{"formula": "tetragonal Hg3CdS4", "sg": "I-42m", "case": "substitutional Li impurity at the Hg site (LiHg), site 4d at 0 0.5 0.25, in the growth that favours it most", "xc": "r2SCAN+rVV10 with HSE06 band edges", "formation energy with Fermi level at valence band top (charge +1) [eV]": 0.45, "formation energy with Fermi level at valence band top (charge -1) [eV]": 0.83}
{"formula": "ZB gallium monoarsenide", "case": "substitutional O impurity at the As site neighboring a substitutional Sn impurity at the Ga site (OAs–SnGa)", "xc": "HSE06", "transition level above valence band (+2/0) [eV]": 0.21, "transition level below conduction band (+2/0) [eV]": 1.13}
{"formula": "chalcopyrite zinc tin nitride", "case": "substitutional Al impurity at the Zn site (AlZn)", "xc": "HSE06", "transition level above valence band (+1/0) [eV]": 1.17, "transition level below conduction band (+1/0) [eV]": 0.00}
{"formula": "rhombohedral MgCd4Te5", "sg": "R3m", "case": "substitutional N impurity at the Te site (NTe), site 3a at 0 0 0.35, in the growth that favours it most", "xc": "r2SCAN+rVV10 with HSE06 band edges", "formation energy with Fermi level in mid gap [eV]": 1.88}
{"formula": "cubic iridium triarsenide", "sg": "Im-3", "case": "substitutional Sn impurity at the As site (SnAs)", "xc": "HSE06", "transition level above valence band (0/-1) [eV]": 0.00, "transition level below conduction band (0/-1) [eV]": 0.75}
{"formula": "FeSi2", "sg": "Cmce", "case": "interstitial H, in the growth that favours it most", "xc": "r2SCAN with HSE06 band edges", "formation energy with Fermi level in mid gap [eV]": 1.18}
{"formula": "tetragonal Sc2RuAu", "sg": "P4/mmm", "case": "vacancy-mediated Sc self-diffusion, path: the easiest that leads in all three directions", "xc": "r2SCAN on a learned potential's paths", "migration barrier in all three directions [eV]": 1.13}
{"formula": "rhombohedral Ca2Pd3In", "sg": "R-3m", "case": "(0001)-oriented surface, terminated by a half-occupied layer of In over Ca", "xc": "r2SCAN", "outer atoms move out from slab middle (In) [Å]": -0.07}
{"formula": "hexagonal La2O3", "sg": "P-3m1", "case": "Ge on La's site next to interstitial O", "xc": "r2SCAN", "remark": "the host may rearrange around Ge_La–O_i(-3); some electrons of Ge_La–O_i(-5) may be the host's own; the host may rearrange around Ge_La–O_i(-5)", "transition level above valence band (-3/-5) [eV]": 4.07}
{"formula": "InF", "sg": "P4/nmm", "case": "(100) surface, ending in half a plane of InF over InF", "xc": "r2SCAN+rVV10", "surface energy [J/m2]": 0.4}
{"formula": "monoclinic Cu2CdSiSe3S", "sg": "Cm", "xc": "r2SCAN with HSE06 band edges", "p type limit above valence band [eV]": 0.12, "n type limit below conduction band [eV]": 0.74}
{"formula": "Mg5Se4S", "sg": "Immm", "case": "N on Se's site, site 4j at 0.5 0 0.3", "xc": "r2SCAN with HSE06 band edges", "remark": "further charges may be stable", "transition level above valence band (0/-1) [eV]": 0.18, "transition level below conduction band (0/-1) [eV]": 2.52}
{"formula": "orthorhombic Ba2Sn", "sg": "Pnma", "case": "substitutional N impurity at the Sn site (NSn)", "xc": "r2SCAN with HSE06 band edges", "unpaired electrons (charge +1)": 0.00, "unpaired electrons (charge 0)": 1}
{"formula": "tetragonal perovskite strontium hafnium oxide", "case": "(001)-oriented surface, terminated by SrO over HfO2, from the bulk band edges", "xc": "HSE06", "electron affinity [eV]": -0.6}
{"formula": "zincblende zinc monosulfide", "case": "substitutional Na impurity at the Zn site neighboring a Zn-site vacancy (NaZn–VZn)", "xc": "r2SCAN", "remark": "the host may rearrange around Na_Zn–v_Zn(0); Na_Zn–v_Zn can rearrange into a lower defect", "transition level above valence band (0/-1) [eV]": 0.24}
{"formula": "tetragonal Sc3RuGa2", "sg": "P4/mmm", "case": "(100)-oriented surface, terminated by RuGa2 over 3 Sc", "xc": "r2SCAN", "work function [eV]": 4.2}
{"formula": "tetragonal AgMg2AlSe4", "sg": "I-42m", "case": "H interstitial defect (H_i), in the growth that favours it most", "xc": "r2SCAN+rVV10 with HSE06 band edges", "remark": "further charges may be stable", "formation energy with Fermi level at valence band top (charge +1) [eV]": 0.31, "formation energy with Fermi level at valence band top (charge -1) [eV]": 3.62}
{"formula": "orthorhombic NiPd4Al", "sg": "Cmmm", "case": "(010)-oriented surface, terminated by 2 Pd over NiAl", "xc": "r2SCAN", "outer atoms move out from slab middle (Pd) [Å]": 0.00}
{"formula": "orthorhombic yttrium oxytungstate", "sg": "P2_12_12_1", "case": "O self-interstitial (O_i)", "xc": "r2SCAN with HSE06 band edges", "unpaired electrons (charge +2)": 0.00, "unpaired electrons (charge +1)": 1, "unpaired electrons (charge 0)": 0.00, "unpaired electrons (charge -2)": 0.00}
{"formula": "cristobalite-type boron orthophosphate", "case": "B-site vacancy (VB)", "xc": "r2SCAN with HSE06 band edges", "remark": "further charges may be stable", "zero phonon line (electron capture at charge -2) [eV]": 3.76, "relaxation energy (electron capture at charge -2) [eV]": 1.48, "mean phonon energy (electron capture at charge -2) [meV]": 112, "lower bound on the Huang Rhys factor (electron capture at charge -2)": 13.3, "classical barrier to nonradiative capture (electron capture at charge -2) [eV]": 0.88, "emission peak if radiative (electron capture at charge -2) [eV]": 2.28}
{"formula": "BiCuO2", "sg": "C2/m", "case": "(111) surface, ending in O over O and Bi2Cu2, from the bulk band edges", "xc": "r2SCAN", "ionization energy [eV]": 4.7}
{"formula": "Cd2ZnSe3", "sg": "Imm2", "case": "interstitial Se", "xc": "r2SCAN+rVV10 with HSE06 band edges", "transition level above valence band (+2/+1) [eV]": 0.07, "transition level below conduction band (+2/+1) [eV]": 1.64, "transition level above valence band (+1/0) [eV]": 0.25, "transition level below conduction band (+1/0) [eV]": 1.46}
{"formula": "D022 TiAl3", "sg": "I4/mmm", "case": "(101) surface, ending in half a plane of Al over Al and Ti", "xc": "r2SCAN", "work function [eV]": 4.4}
{"formula": "rhombohedral Cd4SeS3", "sg": "R3m", "case": "S self-interstitial (S_i)", "xc": "HSE06", "transition level above valence band (+2/+1) [eV]": 0.21, "transition level below conduction band (+2/+1) [eV]": 1.50, "transition level above valence band (+1/0) [eV]": 0.23, "transition level below conduction band (+1/0) [eV]": 1.48}
{"formula": "fct iron platinum", "xc": "r2SCAN", "magnetisation [T]": 1.49, "spin polarisation at Fermi level [%]": -56, "experimental value": "net moment = 1.7 μB/atom"}
{"formula": "orthorhombic Ga3Al2P3S3", "sg": "Pmm2", "case": "substitutional Mg impurity at the Ga site (MgGa), site 2h at 0.5 0.17 0.49", "xc": "r2SCAN with HSE06 band edges", "transition level above valence band (0/-1) [eV]": 0.14, "transition level below conduction band (0/-1) [eV]": 2.53}
{"formula": "Rb2(OH)Br", "sg": "P21/m", "case": "interstitial Rb", "xc": "HSE06", "transition level above valence band (+1/0) [eV]": 4.87, "transition level below conduction band (+1/0) [eV]": 0.18}
{"formula": "BaMoO3(SeO3)", "sg": "P21/c", "case": "(010) surface, ending in half a plane of O over O, Mo, half a plane of O and Se, from the bulk band edges", "xc": "HSE06", "ionization energy [eV]": 8.9}
{"formula": "marcasite-type iron diphosphide", "sg": "Pnnm", "case": "substitutional C impurity at the P site (CP)", "xc": "r2SCAN with HSE06 band edges", "remark": "further charges may be stable", "unpaired electrons (charge +2)": 1, "unpaired electrons (charge 0)": 1, "unpaired electrons (charge -1)": 0.00}
{"formula": "NiTi3S6", "sg": "P-31c", "case": "neutral Ni vacancy, Ni-rich", "xc": "r2SCAN", "unrelaxed formation energy [eV]": 0.58, "change of net moment [μB]": -0.2}
{"formula": "α-quartz silicon(IV) oxide", "case": "substitutional Al impurity at the Si site neighboring a Cu interstitial defect (Al_Si–Cu_i)", "xc": "PBE0", "remark": "the host may rearrange around Al_Si–Cu_i(-2); the host may rearrange around Cu_i(-1)", "binding energy (positive if they attract) (Al_Si(-1) + Cu_i(-1) → Al_Si–Cu_i(-2)) [eV]": -0.41}
{"formula": "tetragonal ErSF", "sg": "P4/nmm", "case": "(101)-oriented surface, terminated by S over F, from the bulk band edges", "xc": "HSE06", "remark": "4f levels left out", "electron affinity [eV]": 4.8}